Simulation summary

* Zr2Mo2C3N [R-3m]: r2SCAN (remark: doubtful: it includes the strain energy of another functional's geometry) E_f -0.6 eV atom⁻¹
* Hf2ZrTi2N5 [Imm2], +1.6% biaxial strain in the (100) plane: PBE mean atomic volume 11 Å3/atom
* Ag2H6SeSO10 [P1]: MACE-MPA-0 (machine-learned potential) E_f -1.0 eV atom⁻¹
* BiAgI4 [Imma], applied [100]–[001] shear of +1.5%: r2SCAN (remark: doubtful) hole effective mass (harmonic mean over directions) 1.209 m_e
* WTiN2 [P-6]: SevenNet-l3i5 (machine-learned potential) E_f -0.8 eV atom⁻¹
* α′-Ag3In [Pm-3m]: rev-vdW-DF2 D(E) averaged from about 0.2 eV below to about 0.2 eV above EF 0.301 states/eV per atom
* β-PdBi, +1% biaxial strain in (001), no Poisson relaxation: PBE (remark: doubtful) strain-induced change in total energy 2.463 meV atom⁻¹
* Mg3S2Se [P3m1], at 4 GPa: PBE mean atomic volume 23 Å3/atom
* Ni4GeSi3 [Amm2], biaxial ε∥ = +0.75%, (001) plane: LDA computed band-gap energy 0.0 eV
* AgW3 [P2/m], -3% strain along the [010] axis, no transverse cell relaxation: PBE mean nearest-neighbor separation 2.701 Å, minimum first-shell coordination distance d_min of Ag 2.701 Å, first-shell Ag bond distance (max.) 3.257 Å
* PbBeSTe [R3m], uniaxial strain ε = +1.2% along [11-20]: rev-vdW-DF2 computed band-gap energy 0.0 eV
* MoTi2N3 [P-3m1]: PBE computed band-gap energy 0.0 eV
* Zn2CdMgO4 [Cm], biaxial ε∥ = -2%, (001) plane: PBE first-shell Cd bond distance (max.) 2.195 Å, strain perpendicular to the (001) plane 2.192 %
* ZrV2N3 [P-3m1]: PET-OMAD-S (machine-learned potential) elastic stiffness constant C44 171.8 GPa
* LiNaS2 [P3m1], biaxial ε∥ = -0.75%, (0001) plane: PBE+D3(BJ) (remark: doubtful: the differences between the cells may be largely numerical noise or rounding) effective mass of electrons 0.49 m_e
* W2NbCN2 [P3m1]: PET-OMat-S (machine-learned potential) elastic stiffness constant C44 10.75 GPa, isotropic Poisson ratio (VRH) 0.440
* Y2Ge2O5 [P-3m1]: rVV10 lowest zone-center optical phonon frequency (negative if imaginary) -184.0 cm-1
* NiLaSi [I4_1md], -4.5% biaxial strain in (001), no Poisson relaxation: r2SCAN computed band-gap energy 0.0 eV; vs measured: unstrained NiLaSi (I41md): band gap 0 eV (a metal, no gap)
* rock salt BiLu [Fm-3m]: WC mean atomic volume 29 Å3/atom
* Al2CaSi2 [P4mm]: PBEsol mean atomic volume 23 Å3/atom; vs measured: Al2CaSi2 (P-3m1): volume 21.11 Å³/atom (diffraction)
* rhombohedral BaTiO3 [R3m]: GW (G0W0 from PBE) computed min. direct gap 4.220 eV; vs measured: BaTiO3 (tetragonal, P4mm): smallest direct gap 3.05 eV (single crystal, 298 K, from k^2 extrapolation, optical absorption edge)
* Li2NiH4 [I4/mmm], on the lattice of Li2PdH4: MACE-MPA-0+D3(BJ) (machine-learned potential) elastic stiffness constant C44 5.85 GPa, isotropic Poisson ratio (VRH) 0.263
* K3ClBr2 [P-6m2], keeping the Tl3ClBr2 lattice: HSE06@PBE computed band-gap energy 5.5 eV
* Sc5YN6 [P-3m1]: r2SCAN mean atomic volume 12 Å3/atom